Sc2FeRu3C2P2 [Cm], +1.6% isotropic strain within the (100) plane; vdW-DF2; density of states within about 0.2 eV of the Fermi level 0.413 states/eV per atom
HfVMo2N2 [Amm2]; r2SCAN; density of states within about 0.2 eV of the Fermi level 0.655 states/eV per atom
Au4In2Sn [R-3m]; vdW-DF-cx; density of states within about 0.2 eV of the Fermi level 0.305 states/eV per atom
Mo2AlN [P63/mmc], on the lattice of Mo2CrN; r2SCAN; density of states within about 0.2 eV of the Fermi level 0.686 states/eV per atom
TiCuB [P-3m1], +1.5% biaxial strain in the (0001) plane; MS-PBEl (remark: doubtful: the average over energy may be far from the value at the Fermi level itself, and can even change the other way); density of states within about 0.2 eV of the Fermi level 0.418 states/eV per atom
Co6BGa2 [P-62m], spin-polarized, FM; PBEsol; density of states within about 0.2 eV of the Fermi level 1.298 states/eV per atom; spin polarisation near the Fermi level -58.69 %; largest spin moment on one atom 1.099 μB
CsCl-type FeAl, +1.6% biaxial strain parallel to (111), zero out-of-plane strain; r2SCAN (remark: doubtful: the cell's symmetry or starting geometry may have kept it from a lower structure); density of states within about 0.2 eV of the Fermi level 0.807 states/eV per atom; mean Fermi velocity 4.073 10⁵ m/s; spin polarisation near the Fermi level -64.76 %; largest spin moment on one atom 2.326 μB; energy relative to the unstrained cell -16.62 meV/atom; mean in-plane stress, positive in tension -1.795 GPa; vs measured: unstrained FeAl (Pm-3m): ordered moment = 0 μB (for Fe)
Sc3Li4 [I4/mmm]; LDA; density of states within about 0.2 eV of the Fermi level 1.149 states/eV per atom
TaS2 [R-3m]; BEEF-vdW; density of states within about 0.2 eV of the Fermi level 0.532 states/eV per atom
Y4SnSbS2 [P2/m], -2.4% biaxial strain parallel to (010), zero out-of-plane strain; PBEsol; density of states within about 0.2 eV of the Fermi level 0.415 states/eV per atom; energy relative to the unstrained cell 16.31 meV/atom; mean in-plane stress, positive in tension -4.742 GPa
RhCu7 [P-6m2]; r2SCAN; density of states within about 0.2 eV of the Fermi level 0.375 states/eV per atom
face-centered cubic Ni, +1.5% isotropic strain within the (110) plane; LDA (VWN); density of states within about 0.2 eV of the Fermi level 1.754 states/eV per atom; mean Fermi velocity 2.720 10⁵ m/s; spin polarisation near the Fermi level -79.71 %; largest spin moment on one atom 0.618 μB; vs measured: unstrained Ni (fcc, Fm-3m): ordered moment = 0.6 μB (for Ni, 0 K, neutron diffraction)
Li3In [I4/mmm]; r2SCAN; density of states within about 0.2 eV of the Fermi level 0.377 states/eV per atom; mean Fermi velocity 8.993 10⁵ m/s; shear modulus (Hill average) 15.40 GPa; Young's modulus (Hill average) 38.50 GPa; elastic constant C11 55.66 GPa; elastic constant C12 -0.31 GPa
MnFe3 [R-3m]; LDA; density of states within about 0.2 eV of the Fermi level 1.262 states/eV per atom; mean Fermi velocity 2.700 10⁵ m/s; spin polarisation near the Fermi level 41.18 %; largest spin moment on one atom 1.947 μB
Pt5Zn3 [Cmmm], -2% uniaxial strain along [001]; PBEsol; density of states within about 0.2 eV of the Fermi level 0.559 states/eV per atom; energy relative to the unstrained cell 2.480 meV/atom; uniaxial stress, positive in tension -2.612 GPa
Ti3Co2Ga3 [P-62m]; r2SCAN; density of states within about 0.2 eV of the Fermi level 0.478 states/eV per atom